Crystal & Symmetry & System & Functional & Remark & Highest-frequency Γ mode without LO–TO splitting [cm^-1] & measured \\
\hline
YZr$_2$N$_3$ & I4/mmm & -1% biaxial strain in the (001) plane & SevenNet-0 (machine-learned potential) & without LO-TO splitting & 451 & - \\
BaSrGa & F$\bar{4}$3m & - & HSE & without LO-TO splitting & 101 & - \\
TaNb$_7$ & P4/mmm & on the lattice of TaW7 & GGA-PBEsol & without LO-TO splitting & 256 & - \\
hexagonal Pd2Ge & P-62m & +1% biaxial strain in the (0001) plane & GGA-PBEsol & without LO-TO splitting & 236 & - \\
GaTaO$_4$ & F$\bar{4}$3m & - & r²SCAN & without LO-TO splitting & 1058 & - \\
LuVO$_4$ & Cmcm & - & r²SCAN & without LO-TO splitting & 946 & LuVO4 (I41/amd): highest zone-centre phonon = 899 cm⁻¹ (Raman) \\
ZrPtS3Te & P3m1 & +0.5% biaxial strain in the (0001) plane & r2SCAN+D3(BJ) & without LO-TO splitting & 325 & - \\
ScAlN$_2$ & P$\bar{4}$m2 & at 2 GPa & GGA-PBEsol & without LO-TO splitting & 663 & - \\
Ta$_5$Cr & P4/mmm & - & r²SCAN & without LO-TO splitting & 228 & - \\
chalcopyrite AgInSe$_2$ & I$\bar{4}$2d & -4.5% uniaxial strain along [110] & r²SCAN & without LO-TO splitting & 210 & unstrained AgInSe2 (I-42d): highest zone-centre phonon = 219 cm⁻¹ (single crystal, polarised far-infrared reflectivity at room temperature) \\
Mo4InB2P & P-6m2 & - & GGA-PBEsol & without LO-TO splitting & 658 & - \\
LaPd$_2$Al & R$\bar{3}$m & - & r²SCAN & without LO-TO splitting & 288 & - \\
Zr$_4$GeSi & I422 & -4.5% biaxial strain in the (100) plane & HISS & without LO-TO splitting & 362 & - \\
NbGe2 & I4/mmm & on the lattice of WGe2 & GGA-PBEsol & without LO-TO splitting & 249 & - \\
Ti2MoRu & Fm-3m & - & LDA & without LO-TO splitting & 278 & - \\
BaGeAs$_2$O$_8$ & C2/m & - & r²SCAN & without LO-TO splitting & 934 & - \\
Ga4PAsSb2 & R3m & - & GGA-PBEsol & without LO-TO splitting & 344 & - \\
TaAlCo$_4$ & F$\bar{4}$3m & - & r²SCAN & without LO-TO splitting & 407 & - \\
InB5Sb6 & P3m1 & - & PET-OMAD-S (machine-learned potential) & without LO-TO splitting & 601 & - \\
K$_5$H$_4$F & R$\bar{3}$m & - & GGA-PBEsol & without LO-TO splitting & 788 & - \\
Zn$_2$Si & P$\bar{3}$m1 & - & GGA-PBEsol & without LO-TO splitting & 211 & - \\
MgPb2Se3 & P-3m1 & - & r²SCAN & without LO-TO splitting & 230 & - \\
BeGa2SiN4 & I-42m & - & PET-OMAD-S (machine-learned potential) & without LO-TO splitting & 771 & - \\
CaHfSb & P4/nmm & - & PET-OMAD-S (machine-learned potential) & without LO-TO splitting & 196 & - \\